First-principles data

LDA run on Nd₂CuO₄ (neodymium cuprate) (I4/mmm), uniaxially strained by +1.5% along [001] finished: cell parameter a = 3.846 Å, c-axis length = 11.78 Å, density = 7.932 g/cm³, avg. NN distance rNN = 2.129 Å, shortest Cu–X distance (X in the first shell) = 1.923 Å, largest Cu–ligand distance in the first coordination shell = 1.923 Å; vs expt.: unstrained Nd2CuO4 (tetragonal, I4/mmm): a = 3.944 Å, density 7.3 g/cm³
PBEsol run on FeCo₂Ni (P4/mmm), +2.4% isotropic strain within the (001) plane finished: cell parameter a = 2.503 Å, c-axis length = 6.874 Å, density = 8.960 g/cm³, avg. NN distance rNN = 2.459 Å, shortest Fe–X distance (X in the first shell) = 2.483 Å, largest Fe–ligand distance in the first coordination shell = 2.503 Å
PBEsol run on orthorhombic ZnSiN2 (Pna21) finished: cell parameter a = 5.240 Å, unit-cell edge length b = 6.241 Å, c-axis length = 5.029 Å, density = 4.906 g/cm³, avg. NN distance rNN = 1.815 Å; vs expt.: a = 5.246, b = 6.28, c = 5.022 Å (powder XRD, on the paper's own axes)
PBE run on LiBiO₃ (lithium bismuthate) (R3̄c) finished: cell parameter a = 5.457 Å, c-axis length = 14.46 Å, density = 7.052 g/cm³, avg. NN distance rNN = 1.969 Å
PBE run on Tl₂ZnTiS₄ (C2/m) finished: cell parameter a = 14.86 Å, unit-cell edge length b = 3.609 Å, c-axis length = 6.708 Å, density = 6.049 g/cm³, avg. NN distance rNN = 2.590 Å, conventional unit cell angle β = 97.08 deg
LDA run on β-Zr₂N₂S, uniaxially strained by +3% along [11̄00] finished: cell parameter a = 3.640 Å, c-axis length = 12.54 Å, density = 5.720 g/cm³, avg. NN distance rNN = 2.244 Å, shortest Zr–X distance (X in the first shell) = 2.115 Å, largest Zr–ligand distance in the first coordination shell = 2.147 Å; vs expt.: unstrained Zr2N2S (P63/mmc): a = 3.602, c = 12.817 Å (powder, diffraction)
PBEsol run on Co₄B₃ (C2/c), uniaxially strained by +1% along [100] finished: cell parameter a = 6.304 Å, unit-cell edge length b = 4.823 Å, c-axis length = 7.554 Å, density = 7.905 g/cm³, avg. NN distance rNN = 1.946 Å, shortest Co–X distance (X in the first shell) = 1.977 Å
PBEsol run on Cu4BiAs3S4 (Pm), +0.8% biaxial strain in the (001) plane finished: cell parameter a = 5.456 Å, unit-cell edge length b = 3.891 Å, c-axis length = 11.40 Å, density = 5.598 g/cm³, avg. NN distance rNN = 2.296 Å, shortest As–X distance (X in the first shell) = 2.285 Å
PBE run on MoGeSi (Cmmm), uniaxially strained by -1.2% along [001] finished: cell parameter a = 4.645 Å, unit-cell edge length b = 8.094 Å, c-axis length = 4.580 Å, density = 7.585 g/cm³, avg. NN distance rNN = 2.632 Å, shortest Si–X distance (X in the first shell) = 2.598 Å
r2SCAN run on HgZnSe₂ (P3m1), -0.8% isotropic strain within the (0001) plane finished: cell parameter a = 4.137 Å, c-axis length = 34.84 Å, density = 6.816 g/cm³, avg. NN distance rNN = 2.525 Å, shortest Hg–X distance (X in the first shell) = 2.621 Å, largest Hg–ligand distance in the first coordination shell = 2.647 Å
PBEsol run on InSbTe3 (Cm) finished: cell parameter a = 13.51 Å, unit-cell edge length b = 4.283 Å, c-axis length = 6.666 Å, density = 5.688 g/cm³, avg. NN distance rNN = 2.792 Å, conventional unit cell angle β = 110.3 deg
PBE+D3(BJ) run on VReS₄ (P6̄m2) finished: cell parameter a = 3.133 Å, c-axis length = 11.42 Å, density = 6.251 g/cm³, avg. NN distance rNN = 2.362 Å, shortest Re–X distance (X in the first shell) = 2.394 Å, largest Re–ligand distance in the first coordination shell = 2.394 Å
PBEsol run on Ge₃Si (Cm), +3% isotropic strain within the (001) plane finished: cell parameter a = 13.56 Å, unit-cell edge length b = 4.100 Å, c-axis length = 11.06 Å, density = 4.421 g/cm³, avg. NN distance rNN = 2.441 Å, shortest Ge–X distance (X in the first shell) = 2.422 Å
PBEsol run on CdCoF₄ (Cmmm), in the ferromagnetic phase finished: cell parameter a = 6.921 Å, unit-cell edge length b = 6.946 Å, c-axis length = 3.317 Å, density = 5.152 g/cm³, avg. NN distance rNN = 2.051 Å
PBEsol run on MgZnO₂ (Pmn2₁) finished: cell parameter a = 3.269 Å, unit-cell edge length b = 5.472 Å, c-axis length = 5.536 Å, density = 4.081 g/cm³, avg. NN distance rNN = 1.948 Å, shortest O–X distance (X in the first shell) = 1.946 Å
PBE+D3(BJ) run on SiS2-type beryllium iodide, uniaxially strained by -0.8% along [001] finished: cell parameter a = 5.940 Å, unit-cell edge length b = 11.31 Å, c-axis length = 5.928 Å, density = 4.382 g/cm³, avg. NN distance rNN = 2.417 Å, shortest I–X distance (X in the first shell) = 2.417 Å; vs expt.: BeI2 (Ibam): a = 6.025, b = 11.316, c = 6.035 Å (diffraction, on the paper's own axes); unstrained BeI2 (orthorhombic, Ibam): density 4.325 g/cm³ (298 K)